Simulation summary

DD-r²SCANH with spin-orbit coupling gives monoclinic potassium barium niobium oxide KBaNbO4 [No. 8] a DD-r2SCANH minimum direct gap minus fundamental gap of 0.31 eV. HSE06 gives monoclinic C2InLiO6 [No. 15] a high-frequency relative permittivity of 2.75, a min ω_opt(Γ) of 59 cm⁻¹ and a wavenumber of the highest vibrational mode at the Brillouin zone center with TO–LO splitting of 1679 cm⁻¹. r²SCAN+D4 predicts that NiAs-type zirconium monotelluride has a width of the hyperbolic energy window of 0.00 eV, a C* of 3, a perceptual lightness L* of 76, a CIELAB red–green component of 0.00, a CIE b* of 3 and a minimum ħω_p over polarizations of 2.75 eV. r²SCAN+rVV10 gives defect chalcopyrite cadmium indium telluride an electron effective mass m* of 0.14 m_0. As measured, CdIn2Te4 (I-4) has an electron mass of 0.15 m_e (approximate, nearly independent of composition across the CdIn2Se4-CdIn2Te4 alloys, thermoelectric power). r²SCAN gives alpha-quartz SiO2 [P3221] an E_form of -3.06 eV/atom. Measurements on it find a formation enthalpy of -910.86 kJ/mol (trigonal, 298 K). G0W0@r²SCAN gives Rb2AgP [Cmcm] (start: r²SCAN) a minimum direct band gap E_g (G0W0 on r2SCAN) of 2.09 eV and a lowest direct bandgap relative to the fundamental bandgap (one-shot GW from r2SCAN) of 0.00 eV. PBEsol gives orthorhombic La-Sc-Al compound La5ScAl2 [No. 38] a magnetization M of 0.00 μB per atom. r²SCAN gives orthorhombic lithium calcium nitride LiCaN [No. 62] an E_form of -0.78 eV/atom. Measurements on it find a formation enthalpy of -217 kJ/mol (powder, high-temperature oxide melt drop solution calorimetry). r²SCAN predicts that tetragonal sodium aluminum silicide NaAlSi [No. 129] has a magnetization M of 0.00 μB per atom. optB86b-vdW gives orthorhombic calcium tin iodide CaSnI4 [No. 51] a computed E_gap of 1.24 eV. HSE06 predicts that cubic AsCa3Cl3 [No. 221] has a computed E_gap of 2.73 eV. PBEsol gives La3Al2Si2 [Immm] an E_form of -0.64 eV/atom. r²SCAN predicts that CuGa3O5 [P-6m2] has an average volume per atom of 10.7 A^3/atom. r²SCAN gives triclinic sodium tetrachlorobismuthate [No. 2] a magnetization M of 0.00 μB per atom. r²SCAN predicts that NaCl3 [R-3m] has a high-frequency relative permittivity of 3.09, a min ω_opt(Γ) of 94 cm⁻¹ and a wavenumber of the highest vibrational mode at the Brillouin zone center with TO–LO splitting of 353 cm⁻¹. r²SCAN gives orthorhombic magnesium beryllium bromide MgBeBr4 [No. 63] (remark: without LO-TO splitting) a highest Γ-point phonon frequency of 595 cm⁻¹. r²SCAN+rVV10 gives CaMgBr4 [P2/m] an E_form of -1.99 eV/atom. r²SCAN, for the best-conducting or the mean polarisation predicts that orthorhombic Ca-Pd compound Ca2Pd [No. 62] (wavelength: 300, thickness: 10) has an energy of the lowest-lying plasmon mode for the most conducting or the mean polarization of 9.14 eV. r²SCAN predicts that rhombohedral Mg-Rh-Tl-Sn compound Mg2Rh4TlSn [No. 166] has an E_form of -0.51 eV/atom. r²SCAN+rVV10 predicts that monoclinic H4O4PbSn [No. 5] has an E_form of -1.13 eV/atom. DD-r²SCANH with spin-orbit coupling predicts that RbIO4 [I41/a] has a DD-r2SCANH minimum direct gap minus fundamental gap of 0.00 eV. r²SCAN gives triclinic Ag4S4Se3Te [No. 1] (element: S) an avg. screening shift (S 2p3/2) of 0.25 eV. GW (G0W0@r²SCAN) predicts that rhombohedral bismuth aluminum telluride BiAlTe [No. 166] (start: r²SCAN) has a computed E_gap of 0.76 eV. HSE06 predicts that trigonal sodium hafnium selenide Na2HfSe3 [No. 162] has a computed E_gap of 2.39 eV.